Within MACE-MPA-0 (machine-learned potential), rhombohedral Sb [R-3m] (+2% biaxial strain in the (0001) plane, other dimensions held) (remark: without LO-TO splitting) is found to have a highest-frequency Γ mode without LO–TO splitting of 161 1/cm. Experimentally, unstrained Sb (R-3m) has a highest zone-centre phonon of 155.8 cm⁻¹ (single crystal, 7 K, femtosecond pump-probe reflectivity). Within GGA-PBEsol, rhombohedral lutetium scandate (LuScO3) [R3m, rhombohedral] (under uniaxial strain of +3% in the [0001] direction) (remark: without LO-TO splitting) is found to have a highest-frequency Γ mode without LO–TO splitting of 595 1/cm. rhombohedral Hf2ZnMgO6 [R3, rhombohedral] was studied in GGA-PBEsol (remark: without LO-TO splitting), where its highest-frequency Γ mode without LO–TO splitting equals 657 1/cm. Within GGA-PBEsol, wurtzite ZnSe [P63mc] (remark: without LO-TO splitting) is found to have a highest-frequency Γ mode without LO–TO splitting of 212 1/cm. As measured, ZnSe (zinc blende, F-43m) has a highest zone-centre phonon of 205 cm⁻¹ (powder, 300 K, Raman scattering). Within PET-OMat-S (machine-learned potential), Fe2IrPt3Ni2 [Pmmm] (remark: without LO-TO splitting) is found to have a highest-frequency Γ mode without LO–TO splitting of 252 1/cm. trigonal Zn2MgCd3O6 [P31m, trigonal] (under uniaxial strain of +0.5% in the [11-20] direction) was studied in r²SCAN (remark: without LO-TO splitting), where its highest-frequency Γ mode without LO–TO splitting equals 557 1/cm. Within GGA-PBEsol, YSbO4 [I41/amd] (remark: without LO-TO splitting) is found to have a highest-frequency Γ mode without LO–TO splitting of 806 1/cm. Within GGA-PBEsol, tetragonal strontium gallium tantalate (Sr2GaTaO6) [I4/m, tetragonal] (under uniaxial strain of -3% in the [001] direction) (remark: without LO-TO splitting) is found to have a highest-frequency Γ mode without LO–TO splitting of 871 1/cm. ZrO2 [Pca21] was studied in GGA-PBE (remark: without LO-TO splitting), where its highest-frequency Γ mode without LO–TO splitting equals 698 1/cm. When ZrO2 (monoclinic, P21/c) is measured, the highest zone-centre phonon is 753 cm⁻¹ (powder, Raman spectroscopy). CaSc2NbO6 [R32] was studied in MACE-MPA-0 (machine-learned potential) (remark: without LO-TO splitting), where its highest-frequency Γ mode without LO–TO splitting equals 698 1/cm. orthorhombic SiGe [Pmna, orthorhombic] (-3% (001) biaxial strain, out-of-plane dimension fixed) was studied in Tersoff (force field) (remark: without LO-TO splitting), where its highest-frequency Γ mode without LO–TO splitting equals 562 1/cm. Measurements on Si0.5Ge0.5 (diamond-type random alloy, Fd-3m) find a highest zone-centre phonon of 490 cm⁻¹ (film, 300 K, Raman scattering). hexagonal gallium nitride (GaN) [P6_3/mmc, hexagonal] was studied in RPBE (remark: without LO-TO splitting), where its highest-frequency Γ mode without LO–TO splitting equals 559 1/cm. When GaN (F-43m) is measured, the highest zone-centre phonon is 552 cm⁻¹. Ca4ZnBi [P4mm] was studied in PET-MAD-S 1.6 (machine-learned potential) (remark: without LO-TO splitting), where its highest-frequency Γ mode without LO–TO splitting equals 221 1/cm. beta-germanium nitride was studied in r²SCAN (remark: without LO-TO splitting), where its highest-frequency Γ mode without LO–TO splitting equals 916 1/cm. In the lab, Ge3N4 (Fd-3m) shows a highest zone-centre phonon of 856 cm⁻¹ (powder, Raman spectroscopy). CuPt-ordered AlGaAs2 (under an applied pressure of 0.5 GPa) was studied in r²SCAN (remark: without LO-TO splitting), where its highest-frequency Γ mode without LO–TO splitting equals 367 1/cm. Within GGA-PBEsol, monoclinic SnGe2Si3N8 [Pm, monoclinic] (under an applied pressure of 5 GPa) (remark: without LO-TO splitting) is found to have a highest-frequency Γ mode without LO–TO splitting of 1006 1/cm.